{"compound": "ordered Zr0.5Ti0.5Te2", "space_group": "#10", "method": "DFT (LDA)", "remark": "without LO-TO splitting", "highest Γ-point phonon frequency [cm^-1]": 255}
{"compound": "ScTaB4", "space_group": "#71", "method": "DFT (LDA)", "remark": "doubtful: it includes the strain energy of another functional's geometry", "E_f [eV per atom]": -0.98}
{"compound": "SrPtGa3", "space_group": "I4mm", "system": "at 5 GPa", "method": "DFT-HSE06", "frequency of the lowest Γ-point optical mode (negative values denote imaginary frequencies) [cm^-1]": 79.20}
{"compound": "TiTaMg2", "space_group": "#123", "system": "at the lattice parameters of TiTaIn2", "method": "HISS", "calculated band gap [eV]": 0.00}
{"compound": "MgInAlS4", "space_group": "#82", "method": "DFT-PBEsol", "elastic stiffness coefficient c44 [GPa]": 28.16, "maximum phonon frequency at Γ (simulation cell) [cm^-1]": 445.7, "isotropic Poisson ratio (VRH)": 0.290, "longitudinal wave speed c_L in a polycrystal [km/s]": 4.424, "S-wave velocity of the polycrystalline material [km/s]": 2.406, "θ_D from elastic constants [K]": 278.9}
{"compound": "MgCd2Sn2Se5", "space_group": "R3m", "method": "rMS-RPBEl", "average volume per atom [Å^3/atom]": 24.6}
{"compound": "Ag2AuIn", "space_group": "#123", "system": "at the lattice parameters of Pd2AuIn", "method": "DFT-PBEsol", "density of states N(E) averaged over approximately E_F ± 0.2 eV [states/eV per atom]": 0.267, "average Fermi velocity [10⁵ m/s]": 12.07}
{"compound": "RuNiSn4", "space_group": "#166", "method": "RPA@r2SCAN", "E_f [eV per atom]": -0.15}
{"compound": "15R-zinc sulfide", "system": "-0.8% equibiaxial strain in (0001)", "method": "DFT-r2SCAN", "remark": "without LO-TO splitting", "highest Γ-point phonon frequency [cm^-1]": 344, "measured": "unstrained ZnS (F-43m): highest zone-centre phonon = 276.9 cm⁻¹ (inelastic neutron scattering at room temperature)"}
{"compound": "Rh2Cu3", "space_group": "I4/mmm", "method": "r2SCAN+rVV10", "density of states N(E) averaged over approximately E_F ± 0.2 eV [states/eV per atom]": 0.858, "near-E_F spin polarization [%]": -45.56, "largest atomic spin magnetic moment [μ_B]": 0.764}
{"compound": "TiV2CN2", "space_group": "P3m1", "method": "DFT-HSE06", "near-E_F spin polarization [%]": -61.14, "G_H [GPa]": 210.5, "polycrystalline Young's modulus (Hill) [GPa]": 515.2, "elastic stiffness coefficient c11 [GPa]": 578.4, "elastic stiffness coefficient c12 [GPa]": 192.3, "elastic stiffness coefficient c13 [GPa]": 97.54}
{"compound": "Ti4InGa", "space_group": "C2/m", "method": "MS-B86bl", "average volume per atom [Å^3/atom]": 17.4}
{"compound": "GaCoF6", "space_group": "R-3", "method": "DFT-PBEsol", "net magnetization [μB/atom]": 0.50}
{"compound": "Pb3Si2C3", "space_group": "#42", "method": "PET-MAD-S 1.6 (machine-learned potential)", "E_f [eV per atom]": 0.71}
{"compound": "LiAgTaNbO6", "space_group": "#146", "method": "rSCAN", "remark": "doubtful", "hole eff. mass (directional harmonic avg.) [m_0]": 1.948}
{"compound": "In3GaP2Sb2", "space_group": "C2/m", "system": "on the lattice of In3GaAs2Sb2", "method": "DFT-r2SCAN", "avg. NN distance r_NN [Å]": 2.765, "avg. NN distance at the P site (6 neighbors) [Å]": 2.788}
{"compound": "LiCuSc2Se4", "space_group": "I-42m", "method": "DFT-r2SCAN", "unit-cell edge length a [Å]": 5.924, "cell length c [Å]": 11.48, "theoretical density [g/cm3]": 3.928, "avg. NN distance r_NN [Å]": 2.493, "shortest center-to-vertex distance in the Cu coordination polyhedron [Å]": 2.447, "longest center-to-vertex distance in the Cu coordination polyhedron [Å]": 2.447}
{"compound": "C54 titanium disilicide", "system": "under biaxial strain of +2% in the (010) plane, other dimensions fixed", "method": "DFT (LDA)", "calculated band gap [eV]": 0.00, "measured": "unstrained TiSi2 (Fddd): band gap = 0 eV (a metal, no gap)"}
{"compound": "MgV2S6", "space_group": "#12", "system": "+3% equibiaxial strain in (001)", "method": "DFT-r2SCAN", "remark": "doubtful", "average high-frequency dielectric constant": 8.899, "static refractive index n(0) averaged over directions": 2.983}
{"compound": "Mn2CoIn", "space_group": "#99", "method": "MACE-MPA-0 (machine-learned potential)", "average volume per atom [Å^3/atom]": 13.8}
{"compound": "LiCu2VSe3S", "space_group": "#8", "method": "DFT-r2SCAN", "remark": "doubtful", "hole eff. mass (directional harmonic avg.) [m_0]": 0.747}
{"compound": "hexagonal gallium nitride", "system": "uniaxially strained by -1.2% along [11-20]", "method": "DFT-r2SCAN", "unit-cell edge length a [Å]": 3.189, "cell length c [Å]": 5.203, "theoretical density [g/cm3]": 6.118, "avg. NN distance r_NN [Å]": 1.943, "shortest center-to-vertex distance in the Ga coordination polyhedron [Å]": 1.943, "longest center-to-vertex distance in the Ga coordination polyhedron [Å]": 1.955, "measured": "unstrained GaN (P63mc): a = 3.18, c = 5.17 Å, density = 6.15 g/cm³ (298 K)"}
{"compound": "TiGaTa2C4", "space_group": "P2/m", "method": "PET-MAD-S 1.6 (machine-learned potential)", "G_H [GPa]": 154.3, "polycrystalline Young's modulus (Hill) [GPa]": 389.4, "isotropic Poisson ratio (VRH)": 0.262, "longitudinal wave speed c_L in a polycrystal [km/s]": 6.862, "S-wave velocity of the polycrystalline material [km/s]": 3.897, "θ_D from elastic constants [K]": 584.0}
{"compound": "NaMgBi", "space_group": "#166", "method": "DFT (LDA)", "remark": "doubtful: the gap is so narrow that the bands may be crossed or inverted", "calculated band gap [eV]": 0.13}